Q: What does SCAN+rVV10 give for TaFe (No. 221)?
A: The net moment is 0.50 μB per atom.

Task: estimate the r²SCAN+D3(BJ)-ATM result for ordered AgIn₀.₅Ga₀.₅Te₂ (No. 121).
Answer: calculated smallest direct gap 0.198 eV
Measurements on AgIn0.5Ga0.5Te2 (alloy, I-42d) find a band gap of 1.14 eV (film, optical absorption).

Task: estimate the DFT (r2SCAN) result for the (311) surface of Fe3Ge (Pm-3m) (5.4 Å film).
Answer: density of states within about 0.2 eV of the Fermi level 0.647 states/eV per atom, spin polarisation near the Fermi level -31.40 % and largest spin moment on one atom 2.996 μB

Task: estimate the OFR2 result for ScSbNi₂O₆ (No. 146).
Answer: largest spin moment on one atom 1.518 μB
Measurements on it find an ordered moment of 1.72 μB (for Ni, 4 K, neutron powder diffraction).

Q: What does DFT-PBEsol give for the (010) surface of HfO₂ (hafnium(IV) oxide) (No. 31) (10.2 Å thick film)?
A: The electron affinity is 4.38 eV.
In experiments on HfO2 (phase not stated), the electron affinity is 2.5 eV.

Q: What does hybrid DFT (HSE06) give for a substitutional P impurity at the N site (6-fold site) in Ba₂VN₃ (No. 63) (substitution level 1/18)?
A: The calculated widest gap near the Fermi level is 2.073 eV and the calculated gap between filled and empty levels is 2.073 eV.

Q: What does r²SCAN-L give for a neutral vacancy on the Ti sublattice in TiTaNbIr (No. 216) (32-atom supercell)?
A: The density of states within about 0.4 eV of the Fermi level is 0.836 states/eV per atom.

Q: What does DFT-PBEsol give for a substitutional Sb dopant in Ni (nickel) (substitution level 1/27)?
A: The density of states within about 0.4 eV of the Fermi level is 1.499 states/eV per atom, the spin polarisation near the Fermi level is -55.50 % and the largest spin moment on one atom is 0.626 μB.